First-principles data

Task: estimate the r2SCAN+rVV10 result for ScGa2 [P6/mmm].
Answer: volume 17 Å³ per atom
Experiment gives ScGa2 (Imma) a volume of 18.06 Å³/atom (diffraction).

Q: What does r2SCAN+rVV10 give for CPN3 [Pnma, No. 62]?
A: The volume is 14 Å³ per atom.

Task: estimate the DFT-r2SCAN result for Mn4Zn5Ga [P4/m, No. 83].
Answer: formation energy -0.1 eV per atom

Q: What does DFT-HSE06 give for MnTi2O6 [Pbcn, No. 60] (remark: the magnetic order is undecided)?
A: The largest atomic moment is 2.58 μB, the magnetisation is 0.40 T and the lead of parallel spins over the best other order is 0.0 meV per magnetic atom.

Q: What does r2SCAN+U give for MgTi3O4 [R-3, No. 148]?
A: The volume is 11 Å³ per atom.

Q: What does r2SCAN+rVV10 give for WNi3P4 [C2/m, No. 12]?
A: The volume is 13 Å³ per atom.

Q: What does DFT-r2SCAN give for MoCo3Ni3 [P21/m, No. 11] (remark: the magnetic order is undecided)?
A: The largest atomic moment is 2.03 μB, the magnetisation is 0.80 T and the size of the spin polarisation at Fermi level is 25 %.

Q: What does DFT-r2SCAN give for D019 Fe3Ge(10-10) surface?
A: The work function is 4.7 eV.

Q: What does DFT-r2SCAN give for LiSi2N3(0 1 0) surface [Cc, No. 9]?
A: The ionization energy is 5.4 eV.

Q: What does DFT-r2SCAN give for YGe3N3 [C2221, No. 20]?
A: The formation energy is -0.5 eV per atom.

Task: estimate the r2SCAN+U+rVV10 result for BiV3O6 [Cc, No. 9].
Answer: volume 11 Å³ per atom

Task: estimate the r2SCAN+U+rVV10 result for BiTiSiO5 [P-1, No. 2].
Answer: largest atomic moment 0.68 μB, magnetisation 0.00 T and lead of parallel spins over the best other order -2 meV per magnetic atom

Q: What does r2SCAN+rVV10 give for Y2Rh3AuZn2(1 1 0) surface [P4/mmm, No. 123]?
A: The work function is 3.6 eV.

Task: estimate the DFT-HSE06 result for zinc(II) oxide [Pa-3, No. 205].
Answer: computed least direct gap 1.87 eV
As measured, ZnO (P63mc) has a band gap of 3.2 eV (bulk).

Q: What does r2SCAN+U+rVV10 give for Fe3TeI4 [Pc]?
A: The volume is 32 Å³ per atom.

Task: estimate the r2SCAN+U result for Cu4O2(SeO4)F2 [C2, No. 5].
Answer: shear modulus 27 GPa and Young's modulus 69 GPa

Q: What does DFT-r2SCAN give for Mg2Ga2O3 [C2/m, No. 12]?
A: The volume is 12 Å³ per atom.

Task: estimate the DFT-r2SCAN result for Li3BaHoO4 [C2/m, No. 12].
Answer: volume 12 Å³ per atom

Q: What does r2SCAN+rVV10 give for Nb2Se5 [P21/m, No. 11]?
A: The density is 5.97 g/cm³, the energy above competing phases is 13 meV/atom, the cohesive energy is 4.74 eV/atom and the states at Fermi level is 0.25 per eV per atom.

Q: What does DFT-r2SCAN give for MgScZrN3 [R3m, No. 160]?
A: The formation energy is -1.7 eV per atom.

Task: estimate the r2SCAN+U result for SrMnGa2O6 [P42/mmc, No. 131].
Answer: magnetic moment 0.0 μB per atom

Q: What does DFT-r2SCAN give for SrAl2ZrO6 [C2/c, No. 15]?
A: The density is 4.25 g/cm³ and the cohesive energy is 6.63 eV/atom.

Task: estimate the r2SCAN+rVV10 result for ScCr3As3 [R3m, No. 160].
Answer: computed band gap 0.0 eV

Task: estimate the DFT-r2SCAN result for Cs3RbGeSi3 [P-43n, No. 218].
Answer: formation energy -0.2 eV per atom